Computed values

- Mg2SnBr6, sheet, -0.8% biaxial strain in its plane: PBEsol E_vac − E_VBM 6.20 eV
- HfSiO4 (F-43m): PBEsol G_VRH 22.20 GPa, modulus of elasticity (Hill average) 62.51 GPa, stiffness matrix element C11 132.4 GPa, stiffness matrix element C12 103.0 GPa, stiffness matrix element C44 29.26 GPa [expt.: HfSiO4 (I41/amd): Young's modulus 297 GPa (powder, nanoindentation)]
- GaInY₂N₄ (P2/m, no. 10): MACE-MPA-0 (machine-learned potential) G_VRH 55.39 GPa, modulus of elasticity (Hill average) 147.4 GPa, ν_VRH 0.331, longitudinal acoustic velocity (polycrystalline average) 5.737 km s⁻¹, transverse wave speed cT in a polycrystalline solid 2.885 km s⁻¹, elastic-constant Debye temperature TD 409.1 K
- BN (P6̄m2, no. 187), ε_biax = +1% in the (0001) plane: r2SCAN+rVV10 computed VBM–CBM gap 4.83 eV [expt.: unstrained BN (P-6m2): optical gap 6.04 eV (deep-UV cryogenic micro-photoluminescence of the exciton)]
- Pd₇Ga₃ (C2/m, no. 12), ε_biax = -3% in the (001) plane: PET-OMAD-S (machine-learned potential) E_strained − E_unstrained 22.36 meV/atom, mean in-plane stress (negative in compression) -8.489 GPa
- GaAs, uniaxially strained by +2% along [111]: GW (G0W0@PBE) computed VBM–CBM gap 0.80 eV [expt.: unstrained GaAs (zincblende, F-43m): band gap 1.43 eV]
- TiSi (Cmmm), -1.5% biaxial strain in the (001) plane: r²SCAN cell volume per atom 14.1 Å³/atom
- Cd₂WC₂ (Imm2, no. 44): MACE-MPA-0 (machine-learned potential) (remark: doubtful: it relaxed to a cell whose proportions differ from the given one's by over 8%) lowest optical-branch frequency at the BZ center (negative for an imaginary mode) 49.63 cm-1